tetragonal ordered AlAs0.5Sb0.5 (P-4m2), ε_biax = +1.5% in the (001) plane | PBE+D3(BJ) | harmonic average of the effective mass of holes over crystal directions 0.181 m₀ | ΔE vs. the undeformed cell 3.216 meV/atom | average of the two in-plane principal stresses (tension taken as positive) 1.322 GPa
rhombohedral ordered Sc0.5Al0.5N (R-3m), +1.12% [0001]/[11-20] shear strain | DFT-LDA | calculated energy gap 0.6 eV
RuMo3N4 (P-6m2) | r2SCAN+SOC | average DOS within approximately ±0.2 eV of the Fermi level 0.527 states/eV per atom
hcp Zn (P63/mmc), -1.2% biaxial strain in the (0001) plane | PBEsol+D3(BJ) | c-axis resistivity–mean free path product 6.565 10⁻¹⁶ Ω m² | average of the two in-plane principal stresses (tension taken as positive) -3.291 GPa
tetragonal TaRuCo2 (P4/mmm) | SevenNet-l3i5 (machine-learned potential) | V/N 13 A^3/atom
half-Heusler TiIrSb | r2SCAN meta-GGA | harmonic average of the effective mass of holes over crystal directions 0.544 m₀
orthorhombic TiVSiGe (Cmm2) | PET-OMAD-S (machine-learned potential) | E_form -0.4 eV atom⁻¹
magnesite (MgCO3) | r2SCAN meta-GGA | conduction-band effective mass 1.25 m₀
tetragonal ScYN2 (P4/nmm) | SCAN (remark: doubtful) | conduction-band effective mass 0.23 m₀
cubic NaLiSe (F-43m) | PET-OMAD-S (machine-learned potential) | K0 30 GPa
rhombohedral K4ZnAs2 (R-3m) | TASK | calculated energy gap 2.7 eV
Cu2InScO4 (R-3m) | PET-OMat-S+D3(BJ) (machine-learned potential) | minimum optical phonon frequency ω_min at the Γ point (imaginary modes negative) 39.37 cm^-1
tetragonal KAuF4 (I4/mcm) | optB88-vdW | V/N 17 A^3/atom; vs experiment: volume = 17.01 Å³/atom (diffraction)
cubic ordered In0.5Al0.5 (Fd-3m) | PET-OMat-S (machine-learned potential) | minimum optical phonon frequency ω_min at the Γ point (imaginary modes negative) 89.38 cm^-1
cubic Ag3Rh (Pm-3m) | GGA-PBEsol | crystal density 11.19 g/cm3 | average distance from each atom to its closest neighbor 2.818 Å | cell length a 3.985 Å | mean bond length at the Rh site for 12-fold coordination 2.818 Å | mean bond length at the Ag site for 12-fold coordination 2.818 Å
RhPtAl2 (P4/mmm) | GGA-PBE | E_form -1.0 eV atom⁻¹